First-principles data

According to DFT-HSE06, orthorhombic Al2BaNF5 [No. 71] has a calculated energy gap of 2.67 eV.
According to DFT-PBE, rhombohedral Sn4SrCs2 [No. 160] has an atomic volume of 41.6 A^3/atom.
According to AFQMC on cohesion (against r²SCAN), ilmenite-type magnesium metagermanate has an AFQMC correction to E_coh of 0.01 eV per atom.
According to r²SCAN+U, NaMnO3 [R-3] has a formation energy of -1.59 eV per atom.
According to r²SCAN+U+rVV10, orthorhombic FeSr2O4 [No. 64] (remark: the magnetic order is undecided) has a largest local moment of 3.39 μ_B, a net magnetization of 0.51 T and an energy change from FM to the most stable non-FM ordering of 1 meV per magnetic atom. Experiment gives FeSr2O4 (I4/mmm) an ordered moment of 2.65 μB (for Fe, 1.8 K, neutron powder diffraction).
At the DFT-PBE level, L21 InCu2La (NM calculation) shows a formation energy of -0.28 eV per atom.
At the r²SCAN+U level, monoclinic Al3Co2F15 [No. 10] shows a largest local moment of 3.13 μ_B, a net magnetization of 0.00 T and an energy change from FM to the most stable non-FM ordering of -105 meV per magnetic atom.
At the r²SCAN+D4 with independent particles and HSE06's gap level, orthorhombic La2SeS2 [No. 62] (gap: HSE06, wavelength: 589, thickness: 500) shows a high-frequency dielectric constant ε_∞ in the independent-particle approximation of 7.07.
According to DFT-r2SCAN, monoclinic ordered Rb0.6K0.4I [No. 12] has a net spin moment of 0.00 μB per atom.
According to r²SCAN+rVV10, monoclinic In5AgPo8 [No. 5] (NM calculation) has a formation energy of -0.24 eV per atom.
At the r²SCAN+D4 level, orthorhombic selenium oxybromide [No. 31] shows a formation energy of -0.36 eV per atom. In experiments on SeOBr2 (phase not stated), the formation enthalpy is -140 kJ/mol, or -0.36275 eV/atom (298.15 K).
At the DFT-PBE level, orthorhombic PtLaI [No. 62] shows an atomic volume of 29.6 A^3/atom.
According to DFT-r2SCAN, tetragonal Fe2RbO4 [No. 82] has a largest local moment of 3.47 μ_B, a net magnetization of 0.10 T and an energy change from FM to the most stable non-FM ordering of -316 meV per magnetic atom.
According to DFT-PBE, Ti6RhTe [Pm-3] has a net spin moment of 0.00 μB per atom.
According to DD-r²SCANH with spin-orbit coupling, orthorhombic WNbKO6 [No. 46] has a difference between the lowest direct and fundamental band gaps (E_dir − E_g) in DD-r2SCANH of 0.01 eV.
At the DFT-PBE level, tetragonal NaSiBO4 [No. 82] shows an atomic volume of 11.1 A^3/atom. In experiments on NaSiBO4 (P63), the volume is 10.25 Å³/atom (diffraction).